First-principles data

CoCN₂ (No. 194), -1% (0001) biaxial strain / DFT (r2SCAN) / lattice constant a: 2.958 Å / c: 9.189 Å / ρ: 4.720 g/cm3 / mean nearest-neighbour distance: 1.427 Å / shortest bond length from Co to its first coordination sphere: 2.013 Å / maximum distance from Co to its first-shell neighbors: 2.013 Å
Hg₄SSeTe₂ (No. 121), +2.4% [110] uniaxial strain / DFT (r2SCAN) / lattice constant a: 6.410 Å / c: 12.34 Å / ρ: 7.654 g/cm3 / mean nearest-neighbour distance: 2.676 Å / shortest bond length from Hg to its first coordination sphere: 2.609 Å / maximum distance from Hg to its first-shell neighbors: 2.822 Å
In₂Ga₂N₃Sb (No. 160) / DFT (r2SCAN) / lattice constant a: 3.587 Å / c: 37.15 Å / ρ: 6.411 g/cm3 / mean nearest-neighbour distance: 2.135 Å / shortest bond length from Ga to its first coordination sphere: 1.900 Å / maximum distance from Ga to its first-shell neighbors: 2.119 Å
Ti₃Si₄C₇ (No. 160) / DFT (r2SCAN) / lattice constant a: 3.165 Å / c: 55.63 Å / ρ: 3.510 g/cm3 / mean nearest-neighbour distance: 1.927 Å / shortest bond length from Ti to its first coordination sphere: 1.978 Å / maximum distance from Ti to its first-shell neighbors: 2.085 Å
Mg₃ZnO₄ (No. 129), -1.5% (001) biaxial strain / DFT (r2SCAN) / lattice constant a: 2.939 Å / c: 17.06 Å / ρ: 4.560 g/cm3 / mean nearest-neighbour distance: 2.078 Å / shortest bond length from O to its first coordination sphere: 2.078 Å / maximum distance from O to its first-shell neighbors: 2.167 Å
GeSn4C (Cm), at 4.5 GPa / DFT (r2SCAN) / lattice constant a: 13.51 Å / b lattice parameter: 4.037 Å / c: 5.863 Å / ρ: 6.407 g/cm3 / mean nearest-neighbour distance: 2.263 Å / shortest bond length from Ge to its first coordination sphere: 1.959 Å
ilmenite-type MgTiO₃, -1.2% [11̄00] uniaxial strain / DFT (r2SCAN) / lattice constant a: 5.014 Å / c: 13.91 Å / ρ: 3.920 g/cm3 / mean nearest-neighbour distance: 1.895 Å / shortest bond length from O to its first coordination sphere: 1.857 Å / maximum distance from O to its first-shell neighbors: 2.158 Å [experimental value: unstrained MgTiO3 (R-3): a = 5.057, c = 13.903 Å (diffraction); unstrained MgTiO3 (geikielite, R-3): density = 3.976 g/cm³ (single crystal, natural mineral, may contain a little Fe, specific gravity)]
GaNbO₄ (No. 216) / hybrid DFT (HSE06) / lattice constant a: 8.411 Å / ρ: 2.530 g/cm3 / mean nearest-neighbour distance: 1.819 Å
Ti3InO (Pm-3m) / DFT (r2SCAN) / lattice constant a: 4.203 Å / ρ: 6.139 g/cm3 / mean nearest-neighbour distance: 2.275 Å / average distance from Ti to its 2 nearest neighbors: 2.101 Å
Sc₂ZrPdPt₂ (No. 15), -1% (001) biaxial strain / DFT (r2SCAN) / lattice constant a: 5.479 Å / b lattice parameter: 14.96 Å / c: 5.584 Å / ρ: 10.12 g/cm3 / mean nearest-neighbour distance: 2.717 Å / shortest bond length from Zr to its first coordination sphere: 2.724 Å
Sr₂PtH₄ (No. 139), +1% (001) biaxial strain / hybrid DFT (HSE06) / lattice constant a: 3.875 Å / c: 13.97 Å / ρ: 5.926 g/cm3 / mean nearest-neighbour distance: 2.096 Å / shortest bond length from Sr to its first coordination sphere: 2.429 Å / maximum distance from Sr to its first-shell neighbors: 2.766 Å
NaAgYInI6 (R3), -1% biaxial strain in the (0001) plane / hybrid DFT (HSE06) / lattice constant a: 7.844 Å / c: 22.68 Å / ρ: 4.519 g/cm3 / mean nearest-neighbour distance: 3.095 Å / shortest bond length from I to its first coordination sphere: 3.032 Å / maximum distance from I to its first-shell neighbors: 3.551 Å